According to HSE12s, HfTi3WC5 in R3m has a calculated band-gap energy of 0.00 eV. According to LDA, C10H6Br6N2O2 in P-1 has an effective mass of electrons of 1.50 m0. According to B1WC, Hg3S2Se in P63mc (+3% equibiaxial strain in (0001), other strain components zero) has a calculated band-gap energy of 0.00 eV. According to SCAN, TaSi4C5 in P3m1 has a volume per atom of 11.1 Å^3/atom. According to PBEsol, NaFeO2 in R-3m (on the lattice of NaCoO2) has a maximum local spin moment of 0.942 Bohr magnetons. When unstrained NaFeO2 (β, Pna21) is measured, the ordered moment is 4.2 μB (for Fe, 290 K). According to B3PW91, Cu4I3Cl in P-43m (-1.5% biaxial strain in the (001) plane) (remark: doubtful: differences from other cells or methods may come from unequal k-meshes, smearings or other settings) has a calculated lowest direct band-gap energy E_dir of 2.597 eV. According to r2SCAN, HfCo4Ge6 in I-42m has a lattice constant a of 6.138 Å, a unit-cell edge length c of 8.524 Å, a density of 8.791 g/cm^3, a nearest-neighbor distance averaged over all atoms of 2.339 Å, a shortest Hf nearest-neighbour distance of 2.781 Å and a d_max from Hf to its first coordination shell of 3.447 Å. At the r2SCAN level, RuRh in P-3m1 (+2% uniaxial strain parallel to [11-20]) shows a volume per atom of 13.8 Å^3/atom. At the r2SCAN level, FeCo2Al in P4/mmm (on the lattice of FeCo2Sn) shows a net spin moment of 1.32 μB per atom. Measurements on unstrained FeCo2Al (Fm-3m) find a saturation moment per atom of 1.38 μB (at 4.2 or 5 K). According to PET-OMat-S (machine-learned potential), ordered In0.5Ga0.5Sb in P-4m2 has a bulk modulus K of 49 GPa. According to SOGGA, Ba2Cu2BiAs in Pmmn (remark: doubtful: it includes the strain energy of another functional's geometry) has a relative energy taking the P-6m2 atomic ordering with 0% unlike-species pairs as zero of -19.64 meV per atom. At the PBEsol+D3(BJ) level, CaCu2Ga in R-3m shows a formation energy of -0.23 eV per atom. At the DD-RSH-CAM level, GaBPAs in R3m shows a calculated lowest direct band-gap energy E_dir of 1.889 eV. According to PBEsol, Co2PtAl4 in Imm2 has a formation energy of -0.41 eV per atom. At the PBEsol level, AgMnTe2 in R3m (remark: not the ground state) shows a net spin moment of 0.98 μB per atom. According to LDA, MnGaAl2 in I4/mmm has a minimum optical phonon frequency ω_min at the Γ point (imaginary modes negative) of 179.2 cm-1. According to AM05, Y2Co4In3 in P-3m1 has an electronic DOS in a window of about ±0.2 eV centered on the Fermi energy of 0.490 states/eV per atom, a spin polarization near the Fermi level of 28.61 % and a maximum local spin moment of 1.129 Bohr magnetons. According to PBEsol, Cs2MgSnSe4 in I-42m has a static dielectric constant of 8.2. At the HSE06 level, Mn2PtPdNi2 in P4/mmm (external pressure of 4 GPa) shows a net spin moment of 1.80 μB per atom. At the PET-OMat-S (machine-learned potential) level, Ba2LaSbO6 in R-3 shows a volume per atom of 16.6 Å^3/atom. At the PBEsol level, Pd6NiBi in P4/mmm (+2% uniaxial strain parallel to [001]) shows a volume per atom of 15.3 Å^3/atom. According to HSE06, UPO in P4/nmm has a net spin moment of 0.91 μB per atom. At the PBEsol level, Ti6CrSb2 in Amm2 shows an electronic DOS in a window of about ±0.2 eV centered on the Fermi energy of 1.101 states/eV per atom. At the HSE06 level, FePb4 in P4/mcc shows a spin polarization near the Fermi level of -8.50 % and a maximum local spin moment of 3.131 Bohr magnetons. According to MS1, Cu2InSn in Amm2 (remark: doubtful: it includes the strain energy of another functional's geometry) has a formation energy of -0.01 eV per atom. At the HSE06 level, CaSc2SiO6 in Cc (constrained to the CaAl2SiO6 lattice) shows a nearest-neighbor distance averaged over all atoms of 1.821 Å and an average distance from the Sc site to the atoms in its nearest-neighbour shell of 1.991 Å. According to AM05, TlPbGeO3F in P-6m2 has a calculated band-gap energy of 2.51 eV. According to EV93, CuGaSTe in Cc has a calculated band-gap energy of 0.90 eV. According to BEEF-vdW, RuCuF6 in P-31c has a maximum local spin moment of 1.727 Bohr magnetons. At the OFR2 level, Sc2O in I41/amd shows a volume per atom of 15.3 Å^3/atom. At the HSE06 level, chalcostibite CuSbS2 in Pnma (at 4.5 GPa) shows a calculated lowest direct band-gap energy E_dir of 1.904 eV. When CuSbS2 (Pnma) at ambient pressure is measured, the smallest direct gap is 1.45 eV (powder, diffuse reflectance). At the HSE06 level, BaIrGeO6 in P312 (+2% equibiaxial strain in (0001), other strain components zero) shows a maximum local spin moment of 1.576 Bohr magnetons.